First-principles data

| Compound | Space group | System | measured | Theory | Result |
|---|---|---|---|---|---|
| GaS2 | P-1 | - | - | r²SCAN | magnetization M 0.00 μB/atom |
| calcium hydroxychloride (Ca(OH)Cl) | No. 186 | (10-13) face | - | r2SCAN+rVV10 | specific surface energy 0.64 J/m² |
| Th-Cu-Sn compound Th2Cu2Sn | No. 127 | - | - | r2SCAN+rVV10 | G 32 GPa; Young's modulus E 86 GPa |
| Sb2SeS2 | No. 62 | start: r²SCAN | Sb2SeS2 (alloy, Pnma): band gap = 1.42 eV (film, optical transmission) | G0W0@r2SCAN | smallest direct energy gap from single-shot GW with r²SCAN orbitals and eigenvalues 0.57 eV; G₀W₀/r²SCAN gap difference Eg(direct) − Eg(fundamental) 0.22 eV |
| Sb2Te3 | R-3m | - | volume = 31.97 Å³/atom (302 K, diffraction) | r2SCAN+rVV10 | atomic volume 31.2 Å³/atom |
| Mn-Au compound MnAu | No. 123 | - | - | r²SCAN | crystallographic density Dx 12.69 g cm⁻³; energy relative to competing phases -12 meV atom⁻¹; crystal binding energy relative to isolated atoms 3.66 eV/atom; total DOS at the Fermi energy 0.34 per eV per atom |
| NaCl-type ZrSe | - | - | - | r2SCAN, for the best-conducting or the mean polarisation | lowest plasmon resonance energy (max-conductivity or avg. polarization) 3.65 eV |
| Mg5SeS4 (114) | No. 139 | - | - | r²SCAN | specific surface energy 0.61 J/m² |